Simulation summary

r2SCAN meta-GGA predicts that triclinic Pd2Au8Al in P-1, no. 2 has a cell parameter a of 4.126 Å, a b of 6.419 Å and a c-axis length of 7.523 Å. r2SCAN meta-GGA gives a (010) slab of orthorhombic ordered Mg0.4Zn0.6S0.2Se0.8 in Imm2, no. 44 (8.1 Å thick film) a surface energy per unit area of 0.49 J/m². rev-vdW-DF2 gives rhombohedral ScGeBiTe4 in R3m, no. 160 a hole effective mass mh* harmonically averaged over directions of 0.238 m₀. DFT (PBEsol) gives monoclinic Zn4HfSnO8 in P2/m, no. 10 a computed width of the largest electronic gap close to EF of 1.631 eV and a computed E_LUMO − E_HOMO of 1.631 eV. DFT (PBEsol) gives a (100) slab of tetragonal Co2PtNi in I4/mmm, no. 139 (3.6 Å thick film) (remark: doubtful) an electronic density of states near the Fermi level (within about 0.2 eV) of 1.397 states/eV per atom. HISS predicts that a free-standing 2D crystal of TiSbSe4 has a WF of 5.73 eV. HSE06 hybrid DFT predicts that germanium incorporated on the titanium sublattice in alpha-PbO2-type titania (substitution level 1/8) (remark: doubtful: it includes the strain energy of another functional's geometry) has a substitutional energy of 4.79 eV. DFT-LDA gives a (110) slab of orthorhombic CaRu2Ga3 in Cmcm, no. 63 (6.0 Å thick film) an electronic density of states near the Fermi level (within about 0.2 eV) of 0.702 states/eV per atom. DFT (PBEsol) gives selenium incorporated on the tellurium sublattice in trigonal Pt2AuTe3 in P-3m1, no. 164 (substitution level 1/18) an electronic density of states near the Fermi level (within about 0.4 eV) of 0.395 states/eV per atom. DFT-LDA gives hexagonal ordered LaCuGe0.5Sn0.5 in P-6m2, no. 187 an electronic density of states near the Fermi level (within about 0.4 eV) of 0.537 states/eV per atom. HSE06 hybrid DFT predicts that a (100) film of KLiS (about 13 Å thick, with Cs for the outermost K) has a conduction band minimum below the vacuum level of 0.98 eV. revTPSS predicts that a neutral Cs interstitial in Cs2MgCrH6 in P-3m1 (30-atom cell) has a total spin moment per cell of 5.008 Bohr magnetons and a maximum local spin moment of 1.720 Bohr magnetons. r2SCAN meta-GGA gives a (11-20) slab of rhombohedral RuRh2Co in R-3m, no. 166 (7.9 Å thick film) (remark: doubtful) a magnetization M of 0.49 μB/atom. HSE06 hybrid DFT gives tetragonal CdSn3Te4 in P4/mmm, no. 123 (remark: doubtful) an electronic density of states near the Fermi level (within about 0.4 eV) of 0.114 states/eV per atom. DFT (PBEsol) predicts that hexagonal Sc2TiNi3 in P6_3/mmc, no. 194 has an electronic density of states near the Fermi level (within about 0.4 eV) of 0.969 states/eV per atom. HSE06 hybrid DFT predicts that the (100) surface of LaRhNiP2 in P4/nmm (10.2 Å film) (remark: doubtful: it includes the strain energy of another functional's geometry) has a surface energy per unit area of 1.10 J/m². r2SCAN meta-GGA gives hexagonal hafnium monoxide in P-62m, no. 189 a volume per atom of 12.4 Å3/atom. r2SCAN meta-GGA gives a neutral vacant niobium site (site 1 of 5) in orthorhombic Nb12Pd3In in Pmmm, no. 47 (32-atom supercell, referenced to the pure elements) a defect formation energy of 2.58 eV. HISS gives a neutral vacant oxygen site (site 1 of 3) in monoclinic BaNbP2O8 in C2/m, no. 12 (calculated in a cell of 36 atoms) an electronic density of states near the Fermi level (within about 0.4 eV) of 0.144 states/eV per atom. DFT (PBEsol) predicts that a neutral vacant barium site in rhombohedral barium tin oxide in R-3, no. 148 (calculated in a cell of 40 atoms) has a computed width of the largest electronic gap close to EF of 2.728 eV and a computed E_LUMO − E_HOMO of 0.000 eV. As measured, undoped BaSnO3 (Pm-3m) has a band gap of 3.0 eV. HSE06 hybrid DFT predicts that a neutral Ga-on-In antisite in InGa3N4 in P-4m2 (32-atom cell) has a computed width of the largest electronic gap close to EF of 2.127 eV and a computed E_LUMO − E_HOMO of 2.127 eV. As measured, In0.25Ga0.75N (alloy, wurtzite, P63mc) has a band gap of 2.71 eV (film, spectroscopic ellipsometry). HSE06 hybrid DFT gives a (110) slab of tetragonal MoRh2Zn in P4/mmm, no. 123 (5.9 Å thick film) (remark: doubtful: it includes the strain energy of another functional's geometry) a surface energy per unit area of 2.45 J/m². EAM (force field) gives a (110) slab of tetragonal Ag4Al in I4/m, no. 87 (13.5 Å thick film) a surface energy per unit area of 1.13 J/m². B3PW91 predicts that monoclinic ZrMoWO8 in Cc, no. 9 (remark: doubtful: it includes the strain energy of another functional's geometry) has an excess enthalpy over a mechanical mixture of C2/c ZrMo2O8 and C2/c ZrW2O8 of 0.197 meV atom⁻¹. HSE12+SOC predicts that orthorhombic YCu2Zn in Pnma, no. 62 has a computed electronic band gap of 0.00 eV. HLE17 gives a (100) slab of tetragonal FrLiPo in P4/nmm, no. 129 (15.4 Å thick film) a conduction band minimum below the vacuum level of 2.29 eV. GAM gives a neutral carbon interstitial defect in rhombohedral Fe6Co in R-3m, no. 166 (calculated in a cell of 28 atoms) an electronic density of states near the Fermi level (within about 0.4 eV) of 0.539 states/eV per atom, a spin polarization ratio near the Fermi energy of -44.03 %, a total spin moment per cell of 68.5 Bohr magnetons and a maximum local spin moment of 2.742 Bohr magnetons. WC gives the (311) surface of L12 Ni3Ge in Pm-3m (6.4 Å film) a computed electronic band gap of 0.00 eV. DFT-LDA predicts that a (100) slab of orthorhombic ScTaCo2Bi2 in Pmn2_1, no. 31 (8.6 Å thick film) (remark: doubtful: it includes the strain energy of another functional's geometry) has a surface energy per unit area of 1.73 J/m². MS-PBEl predicts that a (110) slab of cubic MnFeAs in F-43m, no. 216 (3.8 Å thick film) (remark: doubtful) has a magnetization M of 0.65 μB/atom. PET-OMat-S (machine-learned potential) gives a (0001) slab of hexagonal Cu2Sn3 in P6_3/mmc, no. 194 (12.6 Å thick film) a surface energy per unit area of 0.60 J/m². HSE06 hybrid DFT predicts that a (11-20) slab of trigonal Ir2CoAl in P3m1, no. 156 (6.8 Å thick film) (remark: doubtful) has a WF of 4.33 eV.